compound, space group, system, method, phonon-limited resistivity at 300 K [μΩ cm], expt.
Al4Ir5Ta, P4/mmm, -, PBEsol, 4.8, -
AlCa3N, Pm-3m, in the Ca3GaN lattice, PBEsol, 31.5, -
cubic rhenium trioxide, -, -, r2SCAN, 6.0, resistivity = 6.95 μΩ cm (300 K)
YMg6Sr, P4/mmm, in the CaMg6Y lattice, PBEsol, 21.6, -